As measured, IrS2 (Pnma) has a formation enthalpy of -138 kJ/mol. We ran r2SCAN+rVV10, corrected for spin-orbit coupling on IrS2 (space group Pnma) and found that its E_f is -0.53 eV per atom.

When Ag7PbP3S12 (space group P2_1/c) is calculated with SCAN, the E_f is -0.29 eV per atom.

We ran BEEF-vdW on orthorhombic PdGe and found that its E_f is -0.39 eV per atom.

We ran r²SCAN on Pb5S2I6 (space group C2/m) and found that its E_f is -0.74 eV per atom.

We ran rVV10 on marcasite CrSb2 and found that its E_f is 0.13 eV per atom.

We ran vdW-DF2 on Tl2CeP2S7 (space group P2_1/c) and found that its E_f is -0.85 eV per atom.

We ran HSE06, corrected for spin-orbit coupling on RbAg2SbS4 (space group P3_221) and found that its E_f is -0.48 eV per atom.

We ran r²SCAN on alpha-B6O and found that its E_f is -0.75 eV per atom.

We ran PET-OMATPES (a learned potential that was trained on r2SCAN), at its own relaxed structure and not DFT's on NbRh3 (space group Pm-3m) and found that its E_f is -0.53 eV per atom.

We ran HSEsol on BaTi4O9 (space group Pmmn) and found that its E_f is -3.32 eV per atom.

Measurements on Tl6SeI4 (P4/mnc) find a formation enthalpy of -609.7 kJ/mol (298 K, EMF). We ran r2SCAN0 on Tl6SeI4 (space group P4/mnc) and found that its E_f is -0.75 eV per atom.

We ran RPBE on MAX-phase Ti2GaN and found that its E_f is -1.10 eV per atom.

We ran revTPSS on orthorhombic LaScO3 and found that its E_f is -3.59 eV per atom.

When Heusler Ru2VSi is calculated with HSE06+D3, the E_f is -0.97 eV per atom.

Experiment gives ThS (Fm-3m) a formation enthalpy of -395.4 kJ/mol (298.15 K). We ran RPA on ThS (space group Fm-3m) (on the r2SCAN structure) and found that its E_f is -1.77 eV per atom.

When BiMn2O5 (space group Pbam) is calculated with GGA-PBEsol, the E_f is -1.63 eV per atom.

Experiment gives YAlO3 (Pnma) a formation enthalpy of -1813.4 kJ/mol (perovskite, 298 K). We ran r2SCAN+D3 on YAP (YAlO3) and found that its E_f is -3.70 eV per atom.

In experiments on NaMgF3 (Pnma), the formation enthalpy is -1716 kJ/mol, or -3.557 eV/atom (298 K). We ran BEEF-vdW on NaMgF3 (space group Pnma) and found that its E_f is -3.38 eV per atom.

As measured, Ca(OH)2 (P-3m1) has a formation enthalpy of -235.8 kcal/mol (portlandite, 298 K). When Ca(OH)2 (space group P-3m1) is calculated with GGA-PBE, the E_f is -1.89 eV per atom.

We ran vdW-DF3-opt2 on Na3MoO4Cl (space group P4/nmm) and found that its E_f is -2.16 eV per atom.

Measurements on YbCl2 (Pbca) find a formation enthalpy of -772 kJ/mol, or -2.67 eV/atom (orthorhombic). When YbCl2 (space group Pbca) is calculated with GGA-PBEsol, the E_f is -2.31 eV per atom.

We ran vdW-DF2 on orthorhombic YFeO3 (space group Pnma) and found that its E_f is -2.75 eV per atom.

Measurements on KI (Fm-3m) find a formation enthalpy of -327.65 kJ/mol (298 K). When B1 KI is calculated with revTPSS, the E_f is -1.56 eV per atom.

Experimentally, Na2Te (Fm-3m) has a formation enthalpy of -84 kcal/mol (298 K). When antifluorite Na2Te is calculated with GGA-PBE, the E_f is -0.94 eV per atom.

In the lab, BaMoO4 (I41/a) shows a formation enthalpy of -372.4 kcal/mol (298 K). We ran r2SCAN+D3 on scheelite-type BaMoO4 and found that its E_f is -2.77 eV per atom.

We ran HSEsol on D03 Fe3Ga (space group Fm-3m) and found that its E_f is -0.07 eV per atom.

As measured, Ga2Se3 (cubic, F-43m) has a formation enthalpy of -408.8 kJ/mol (298 K). When beta-Ga2Se3 (space group Cc) is calculated with r²SCAN, the E_f is -0.70 eV per atom.

Experimentally, NbNi3 (Pmmn) has a formation enthalpy of -127.2 kJ/mol (powder, calorimetry). When NbNi3 (space group Pmmn) is calculated with r2SCAN+rVV10, the E_f is -0.28 eV per atom.

As measured, WCl6 (R-3) has a formation enthalpy of -602.5 kJ/mol (298 K). We ran r²SCAN on α-WCl6 and found that its E_f is -1.05 eV per atom.

Experiment gives SrB6 (Pm-3m) a formation enthalpy of -50.4 kcal/mol (298 K). When SrB6 (space group Pm-3m) is calculated with vdW-DF-cx, the E_f is -0.47 eV per atom.

We ran revPBE on ThOSe (space group P4/nmm) and found that its E_f is -2.77 eV per atom.

We ran PBE0 on rhombohedral CsGeI3 and found that its E_f is -0.92 eV per atom.